Simulation summary

| compound | symmetry | method | result | experiment |
|---|---|---|---|---|
| Cu₃SbS₃ | R3c, #161 | DFT-HSE06 | calculated minimum direct energy gap 2.34 eV; density ρ 4.93 g/cc; ΔE vs. competing phases 15 meV atom⁻¹ | Cu3SbS3 (I-43m): band gap 1.0 eV (approximate); Cu3SbS3 (skinnerite, monoclinic, P21/c): density 5.07 g/cm³ (single crystal) |
| AgAsO₃ | R3̄, #148 | DFT-r2SCAN | ΔH_f -0.99 eV per atom | - |
| CsAlTeS | Cc | HSEsol | ΔH_f -1.21 eV per atom | - |
| BiSr₂ | I4/mmm, #139 | DFT-r2SCAN | ΔH_f -0.94 eV per atom | - |
| TlBCl₄ | I4̄2m, #121 | DFT-r2SCAN | density ρ 3.43 g/cc; cohesive energy 3.41 eV per atom | - |
| PbFCl-type europium(III) oxychloride | P4/nmm, #129 | DFT-PBE | G 28 GPa; Young modulus 72 GPa | - |
| Pd₈Se | Cmmm, #65 | DFT-PBE | mean atomic volume 16.1 Å³ per atom | - |
| AgKF₂ | I4₁/amd, #141 | DFT-r2SCAN | mean atomic volume 16.8 Å³ per atom | - |
| CuMgP | Pnma, #62 | HSEsol | calculated E_g 0.47 eV | - |
| FeCs₂GeSe₄ | C2, #5 | DFT-r2SCAN | magnetization M 0.00 μB per atom | - |
| rubidium germanium bromide | I4/mcm, #140 | r2SCAN+rVV10 | calculated E_g 0.61 eV | RbGeBr3 (perovskite): band gap 2.74 eV |
| CaAs | P6̄2m, #189 | DFT-r2SCAN | mean atomic volume 26.4 Å³ per atom | volume 26.39 Å³/atom (diffraction) |